Formula, Space group, Case, measured, Functional, Computed band gap [eV]
ceria (cerium(IV) oxide), -, uniaxial strain ∥ [111]: -2%, unstrained CeO2 (Fm-3m): band gap = 3.2 eV (bulk), DFT-PBEsol, 1.97
ordered Mg0.5Cd0.5Te, "P-4m2, tetragonal", -, -, PBEsol+D3(BJ), 1.58
B2AsSb, "P-4m2, tetragonal", -, -, PBE0, 2.13
Li2CAs2, "I4/mmm, tetragonal", -, -, DFT-HSE06, 1.15
IrAl3, "P6_3/mmc, hexagonal", biaxially strained by -3% in the (0001) plane, -, DFT-r2SCAN, 0.00
zinc blende boron phosphide, -, biaxially strained by +1.5% in the (110) plane, unstrained BP (F-43m): band gap = 2.0 eV (300 K), HSE06@PBE, 1.86
B2 ScRu, -, "+1% (001) biaxial strain, out-of-plane dimension fixed", -, DFT (LDA), 0.00
cristobalite-like boron phosphate, -, biaxially strained by +2% in the (100) plane, -, HSE06@PBE, 9.30
zinc(II) oxide, "F-43m, cubic", biaxially strained by +1.5% in the (001) plane, "unstrained ZnO (zinc blende, F-43m): band gap = 3.27 eV", HSE06@PBE, 2.38
hexagonal close-packed lutetium, -, under 2 GPa, "Lu (P63/mmc) at ambient pressure: band gap = 0 eV (a metal, no gap)", DFT-PBE, 0.00
Sr2ZnN2, I4/mmm, -, -, PBE0@PBE, 2.42
aluminum arsenide, -, -, band gap = 2.16 eV (298 K), TASK, 2.45
6H-silicon carbide, -, "+2.4% (11-20) biaxial strain, out-of-plane dimension fixed", "unstrained SiC (6H, P63mc): band gap = 3.0 eV (300 K)", GFN1-xTB (tight binding), 2.17
Cs2RbBiCl6, "Fm-3m, cubic", -, -, DFT-PBEsol, 3.90
CsCl-type TaW, -, "m/n superlattice, m = 1, n = 1", -, WC, 0.00
ruthenium metal, -, under 6 GPa, "Ru (hexagonal, P63/mmc) at ambient pressure: band gap = 0 eV (a metal, no gap)", DFT-PBEsol, 0.00
CoPtNiAl3, P4mm, -, -, DFT-PBEsol, 0.00
NaS4I, "I4_1/amd, tetragonal", -, -, LAK, 0.00
beryllium carbide, "Fm-3m, cubic", uniaxial strain ∥ [111]: +1.6%, -, DFT-PBEsol, 1.04
CaC2, I4/mmm, -, -, PBE+D3(BJ), 1.23
ordered CdTe0.5Se0.5, "Cm, monoclinic", -, -, DFT (LDA), 0.37
LiF, Fm-3m, -, "band gap = 13.6 eV (direct, at zone centre)", mBJ, 12.70
MgAuSn, "P6_3mc, hexagonal", -, -, DFT-r2SCAN, 0.00
chalcopyrite Ga0.5Al0.5N, -, -, -, HSE06@PBE, 4.24
diyttrium carbide, "R-3m, rhombohedral", under 6 GPa, "Y2C (R-3m) at ambient pressure: band gap = 0 eV (metallic, no gap)", PW91, 0.00
zinc blende ZnS, "F-43m, cubic", under 5 GPa, "ZnS (sphalerite, F-43m) at ambient pressure: band gap = 3.54 eV (298 K)", rSCAN, 2.98
cadmium telluride, -, -, "band gap = 1.5 eV (sphalerite, at Γ)", PBE0, 2.05
LiBGeO4, "I-4, tetragonal", -, -, DFT (LDA), 4.59
ScYAlN3, "P3m1, trigonal", -, -, HSE03, 1.12
α-beryllium sulphate, -, biaxially strained by +2% in the (001) plane, -, GW (G0W0 from PBE), 10.22
GaAl2N3, "P-3m1, trigonal", -, "GaAl2N3 (alloy, P63mc): band gap = 4.87 eV (film, optical transmittance and reflectance)", DFT-PBEsol, 2.79
fluorite-type SrCl2, Fm-3m, -, band gap = 7.5 eV (Cl K and L2), HSE06@PBE, 6.68